Compound	Symmetry	System	Method	Result	expt.
1T-tantalum(IV) selenide	-	-4.5% (0001) biaxial strain	r2SCAN+rVV10	V/N 20.9 Å³/atom	unstrained TaSe2 (P63/mmc): volume 21.67 Å³/atom (diffraction)
WC-type MoN	P-6m2	-	PBE+D3(BJ)	density ρ 9.149 g/cm^3; mean nearest-neighbour (NN) spacing 2.173 Å; unit-cell parameter a 2.849 Å; c lattice constant 2.838 Å; minimum pair distance r_min around Mo sites 2.173 Å	a = 2.86, c = 2.804 Å (WC type); MoN (hexagonal): density 9.18 g/cm³ (theoretical (full) density)
CoCu3Al5	P2/m	-	DFT (PBEsol)	calculated energy band gap 0.00 eV	-
Sr₂RuSnO₆	I4/m, No. 87	+1.6% biaxial strain in (001), no Poisson relaxation	DFT (PBEsol)	mean nearest-neighbour (NN) spacing 2.125 Å; shortest Sn–X distance (X in the first shell) 2.078 Å; largest Sn–ligand distance in the first coordination shell 2.084 Å	-